Calculated properties

Calculations on TiGe3S4Se4 (P3m1) (at 1 GPa) with BEEF-vdW yield a volume of 22.0 Å³ per atom.
Calculations on MgGaF5 (P-1) with AM05 yield a volume of 12.4 Å³ per atom.
Calculations on zinc-blende BeSe (F-43m) (ε_biax = -2% in the (111) plane) with WC yield a volume of 16.4 Å³ per atom.
Calculations on trigonal CaBiF6 (P3) with GGA-PBEsol yield a volume of 19.9 Å³ per atom.
With GGA-PBEsol, we obtain for tetragonal Pb2TiTaO6 (P4/mmm) a volume of 12.7 Å³ per atom.
With r2SCAN+D3(BJ)-ATM, we obtain for monoclinic C2H6Hg (P21/c) a volume of 10.8 Å³ per atom.
Calculations on trigonal Cu2FeAlO4 (P-3m1) with GGA-PBEsol yield a volume of 9.8 Å³ per atom.
Calculations on rhombohedral MgHg2Zn2Te5 (R3m) (R3m-type order, 36% pairs of dissimilar atoms) with PET-OMat-S (machine-learned potential) yield a volume of 33.4 Å³ per atom.
With r²SCAN, we obtain for trigonal KMgBiI6 (P312) a volume of 44.4 Å³ per atom.
With GGA-PBEsol, we obtain for CuGa2PS2 (I-4m2) (+1.5% uniaxial strain along [001]) a volume of 18.9 Å³ per atom.
Calculations on monoclinic Hf2TiIrO8 (C2/m) with r²SCAN yield a volume of 11.6 Å³ per atom.
Calculations on orthorhombic IrCuAl (Imma) with GGA-PBEsol yield a volume of 13.9 Å³ per atom.
With SevenNet-l3i5 (machine-learned potential), we obtain for trigonal Hf2Zr3N4 (P-3m1) (ε_biax = +3% in the (0001) plane) a volume of 13.8 Å³ per atom.
With BEEF-vdW, we obtain for monoclinic NiCu6Al7 (P2/m) a volume of 13.3 Å³ per atom.
Calculations on trigonal MgCd2Zn3S6 (P3m1) (P3m1-type order, 14% pairs of dissimilar atoms) with PET-MAD-S 1.6+D3(BJ) (machine-learned potential) yield a volume of 21.6 Å³ per atom.
With MACE-MPA-0 (machine-learned potential), we obtain for orthorhombic TiAu4 (Pnma) (ε_biax = +0.75% in the (001) plane) a volume of 17.6 Å³ per atom.
With r²SCAN, we obtain for Zr3TiO8 (I-42m) (-0.8% biaxial strain in the (001) plane) a volume of 11.0 Å³ per atom.
With HSE, we obtain for monoclinic Ba2Au2Zn (C2/m) (ε_biax = +0.8% in the (001) plane) a volume of 31.4 Å³ per atom.
With rVV10, we obtain for monoclinic Bi2GaSbTe6 (Cm) a volume of 34.4 Å³ per atom.
In the lab, Si (Fd-3m) shows a volume of 20.02 Å³/atom (300 K, diffraction). With r²SCAN, we obtain for diamond cubic Si (Fd-3m) a volume of 20.1 Å³ per atom.
With r²SCAN, we obtain for CdZn4O5 (I4/mmm) (+2% biaxial strain in the (001) plane) a volume of 10.8 Å³ per atom.
Calculations on tetragonal NiIn5 (I4/mcm) (ε_biax = +1.5% in the (001) plane) with PET-OMat-S (machine-learned potential) yield a volume of 23.4 Å³ per atom.
Calculations on orthorhombic Nb3WMo3 (Fmm2) ([010] axis strained uniaxially by -0.75%) with r²SCAN yield a volume of 16.6 Å³ per atom.
Calculations on monoclinic Ir2As3N (P21) with r²SCAN yield a volume of 15.8 Å³ per atom.
Calculations on trigonal In5AlP4Bi2 (P3m1) with rVV10 yield a volume of 29.8 Å³ per atom.
Calculations on orthorhombic MoRuCo (Amm2) with MACE-MPA-0 (machine-learned potential) yield a volume of 13.4 Å³ per atom.
With MACE-MPA-0 (machine-learned potential), we obtain for rhombohedral La2VNiO6 (R-3) (remark: not the ground state) a volume of 12.3 Å³ per atom.
Calculations on orthorhombic V3GaC (Cmcm) with TM (remark: doubtful: the cell isn't fully relaxed) yield a volume of 12.0 Å³ per atom.
Calculations on monoclinic BaTeBr6 (C2/m) with PET-MAD-S 1.6 (machine-learned potential) yield a volume of 36.2 Å³ per atom.
With GGA-PBEsol, we obtain for trigonal FePtF6 (P-31c) (ferromagnetic configuration) a volume of 12.3 Å³ per atom.
Calculations on orthorhombic In3GaP2As2 (Amm2) with PET-MAD-S 1.6+D3(BJ) (machine-learned potential) yield a volume of 25.3 Å³ per atom.
With LDA, we obtain for Au2AlGaO4 (R-3m) a volume of 11.2 Å³ per atom.